[PBEsol] Ge2 Ni1 Pt1 (No. 31): volume = 14.8 Å³ per atom
[PBEsol] ordered Si₀.₁₂₅Ge₀.₈₇₅ (No. 215): volume = 22.6 Å³ per atom
[GFN1-xTB (tight binding)] C1 Ge1 Sn14 (No. 216): volume = 29.7 Å³ per atom
[PET-MAD-S 1.6+D3(BJ) (machine-learned potential)] zirconium trisulphide (ZrS₃) (No. 11): volume = 20.8 Å³ per atom
[PET-OMat-S (machine-learned potential)] Co3Fe (Pm-3m): volume = 11.1 Å³ per atom
[SevenNet-0 (machine-learned potential)] Co2AgCu (Cm) (remark: doubtful: it relaxed to a cell whose proportions differ from the given one's by over 8%): volume = 13.1 Å³ per atom
[rigid-ion Morse (force field)] Ge1 O8 Si1 Sn2 (No. 47): volume = 10.4 Å³ per atom
[GFN1-xTB (tight binding)] Ga2 In1 N4 Sc1 (No. 1): volume = 11.8 Å³ per atom
[PET-MAD-S 1.6 (machine-learned potential)] η-AuSn₄ (No. 68): volume = 25.6 Å³ per atom [experiment: AuSn4 (Aea2): volume = 24.84 Å³/atom (diffraction)]
[PET-OMAD-S (machine-learned potential)] dilithium chromate (Li₂CrO₄) (No. 63): volume = 10.6 Å³ per atom [experiment: Li2CrO4 (R-3): volume = 12.68 Å³/atom (diffraction)]
[MACE-MPA-0 (machine-learned potential)] Mo1 Pb2 (No. 181): volume = 22.6 Å³ per atom
[PET-OMAD-S (machine-learned potential)] Ba1 Ca1 Mo1 O6 Sr1 (No. 216): volume = 14.2 Å³ per atom
[r²SCAN+D4] As1 Bi1 O8 P1 Sb1 (No. 6): volume = 14.0 Å³ per atom
[MACE-MPA-0 (machine-learned potential)] MnP-type platinum monosilicide: volume = 15.2 Å³ per atom [experiment: volume = 14.95 Å³/atom (diffraction)]
[PBEsol] Mn2 Ni1 Si1 (No. 119) (remark: doubtful): volume = 10.8 Å³ per atom
[SevenNet-0 (machine-learned potential)] ordered TiGe₀.₅Si₁.₅ (No. 5): volume = 14.7 Å³ per atom